DFT (r2SCAN) gives a (110)-oriented surface of SiGe (C2/c, No. 15) (9.9 Å slab, dangling bonds saturated with H) an electron affinity of 3.34 eV. RPBE gives a (0001)-oriented surface of β-Si3N4 (5.8 Å thick film) an electron affinity of 3.61 eV. In experiments on Si3N4 (amorphous), the electron affinity is 2.1 eV. DFT (PBEsol) gives a (010)-oriented surface of HgZn3S4 (Cm, No. 8) (3.9 Å thick film) an electron affinity of 3.63 eV. PBE+D3(BJ) predicts that a free-standing 2D crystal of CdGeI4 (Pm, No. 6) (2-layer slab) has an electron affinity of 3.96 eV. DFT (r2SCAN) gives a (10-10)-oriented surface of α-quartz SiO2 (15.9 Å thick film) an electron affinity of 4.30 eV. Measurements on SiO2 (phase not stated) find an electron affinity of 0.9 eV. LAK gives a (11-20)-oriented surface of ScTlSe2 (R-3m, No. 166) (5.9 Å thick film) an electron affinity of 3.69 eV. DFT (PBE) predicts that a (11-20)-oriented surface of Mg2PBr (R3m, No. 160) (4.2 Å thick film) has an electron affinity of 3.50 eV. vdW-DF-cx gives a (11-20)-oriented surface of Ga3As2Sb (P3m1, No. 156) (8.2 Å thick film) an electron affinity of 4.07 eV. PBEsol+D3 predicts that a (11-20)-oriented surface of MgZn3S2Se2 (P3m1, No. 156) (8.0 Å thick film) has an electron affinity of 3.37 eV. HSE06@PBE predicts that a (010)-oriented surface of AlBN2 (Pmc21, No. 26) (15.0 Å thick film) has an electron affinity of 2.85 eV. DFT (PBEsol) gives the (100) surface of TiO2(B) (C2/m) (11.6 Å film) (remark: doubtful: a label or description may not fit the structure that was computed) an electron affinity of 4.37 eV. In experiments on TiO2 (rutile, P42/mnm), the electron affinity is 3.9 eV (approximate). DFT (r2SCAN) gives a (110)-oriented surface of zinc-blende CuCl (9.4 Å thick film) an electron affinity of 3.87 eV. rev-vdW-DF2 gives a sheet of 2H-WTe2 (P63/mmc) (4 layers) an electron affinity of 3.96 eV. DFT (LDA) predicts that a (11-20)-oriented surface of Sn2GeSi (R3m, No. 160) (8.6 Å slab, dangling bonds saturated with H) has an electron affinity of 3.52 eV. DFT (PBE) gives a (10-10)-oriented surface of wurtzite CdS (14.6 Å thick film) an electron affinity of 4.59 eV. In the lab, CdS (P63mc) shows an electron affinity of 4.8 eV (single crystal, photoemission). DFT (PBE) gives the (11-20) surface of hexagonal CsMgCl3 (P63/mmc) (11.2 Å film) an electron affinity of 2.19 eV. HSE06@PBE gives a free-standing 2D crystal of Bi3SbTe6 (Pm, No. 6) (2-layer slab) an electron affinity of 4.27 eV. PBE+D3(BJ) predicts that a free-standing 2D crystal of In2SeS (R3m, No. 160) (4-layer slab) (remark: doubtful) has an electron affinity of 4.58 eV. DFT (PBE) predicts that a (11-20)-oriented surface of B2NP (R3m, No. 160) (5.8 Å thick film) has an electron affinity of 4.20 eV. BLYP gives a (100)-oriented surface of BaCdPF (P4/nmm, No. 129) (4.3 Å thick film) an electron affinity of 2.05 eV. PBEsol+D3(BJ) gives a (100)-oriented surface of In4GaP5 (Imm2, No. 44) (8.2 Å thick film) an electron affinity of 4.04 eV. DFT (PBEsol) predicts that a (001)-oriented surface of KSbS2 (C2/c, No. 15) (11.7 Å thick film) has an electron affinity of 3.50 eV. DFT (LDA) gives a free-standing 2D crystal of InGaSe2 (P3m1, No. 156) (2-layer slab) (remark: doubtful) an electron affinity of 4.62 eV. DFT (LDA) predicts that the (110) surface of NbNO (I41md) (7.0 Å film) has an electron affinity of 4.86 eV.